Computed values

Compound, Symmetry, Case, lab value, Functional, Remark, Result
fluorite-type platinum dialuminide, -, at 4.5 GPa, -, r2SCAN, -, wavenumber of the lowest-lying optical phonon at the Brillouin zone centre (negative if imaginary) 253.7 cm^-1; EPC constant λ 0.424; average distance an electron travels between collisions at 300 K 13.62 nm
InBN2, P-4m2, +0.5% biaxial strain in the (110) plane, -, PBEsol, -, Hill shear modulus 114.2 GPa; modulus of elasticity (Hill average) 291.1 GPa; ΔE vs. the undeformed cell 0.478 meV/atom; mean in-plane stress σ∥ (positive = tensile) 1.783 GPa; νH 0.275
3C-SiC, F-43m, "-3% uniaxial strain along [001], other dimensions held", "unstrained SiC (zincblende, F-43m): electron mass = 0.31 m_e", PBE, doubtful: the result may have an error that comes from the set-up or the analysis, me* 0.30 m0
sphalerite zinc selenide, -, -1.5% biaxial strain in the (001) plane, unstrained ZnSe (F-43m): volume = 22.55 Å³/atom (diffraction), r2SCAN+D3(BJ), -, cell volume per atom 22.1 Å^3/atom